Calculated properties

NiFeNbO4F2 (space group Pm)
functional: r²SCAN+U
volume: 11.2 Å³/atom

iron gallium boride Fe₁₀GaB₃ (space group Fm-3m, #225)
functional: r2SCAN meta-GGA
volume: 10.7 Å³/atom

ordered Mg₀.₇₅Hg₀.₂₅Te (space group I-42m, #121)
functional: r²SCAN+rVV10
volume: 33.7 Å³/atom

gallium sulfide Ga₂S₃ (space group P-3m1, #164)
functional: HSE06+D3
volume: 18.4 Å³/atom
experiment: Ga2S3 (Cc): volume 21.34 Å³/atom (294 K, diffraction)

CdI2-type GeI2 (space group P-3m1)
functional: r²SCAN+rVV10
volume: 35.5 Å³/atom
experiment: GeI2 (P-6m2): volume 32.94 Å³/atom (diffraction)

Pr2O2(CO3) (space group Fmm2)
functional: r2SCAN meta-GGA
volume: 13.9 Å³/atom

ordered Mg₀.₂₅Hg₀.₅Zn₀.₂₅Se (space group I-4, #82)
functional: r2SCAN meta-GGA
volume: 26.8 Å³/atom

sodium barium oxide NaBa₃O (space group Amm2, #38)
functional: r2SCAN meta-GGA
volume: 47.2 Å³/atom

LaCO (space group C2/m, #12)
functional: r²SCAN+rVV10
volume: 17.1 Å³/atom

rhodium indium lead sulfide Rh₃InPbS₂ (space group R-3m, #166)
functional: r²SCAN+rVV10
volume: 18.2 Å³/atom

intermetallic ThAuAl₂ (space group Cmcm, #63)
functional: r2SCAN meta-GGA
volume: 21.4 Å³/atom

hafnium nitride Hf₃N₄ (space group Pnma, #62)
functional: r²SCAN+rVV10
volume: 12.0 Å³/atom
experiment: Hf3N4 (I-43d): volume 10.75 Å³/atom (diffraction)

TmInB₂O₆ (space group R-3, #148)
functional: HSE06 hybrid DFT
volume: 10.9 Å³/atom

ordered HfSe₁.₅S₁.₅ (space group Pm, #6)
functional: r²SCAN+rVV10
volume: 22.4 Å³/atom

SnAg₂TeSe₂ (space group Cmc2₁, #36)
functional: r²SCAN+rVV10
volume: 29.2 Å³/atom

neodymium nitride Nd₂N (space group R-3m, #166)
functional: rev-vdW-DF2
volume: 23.8 Å³/atom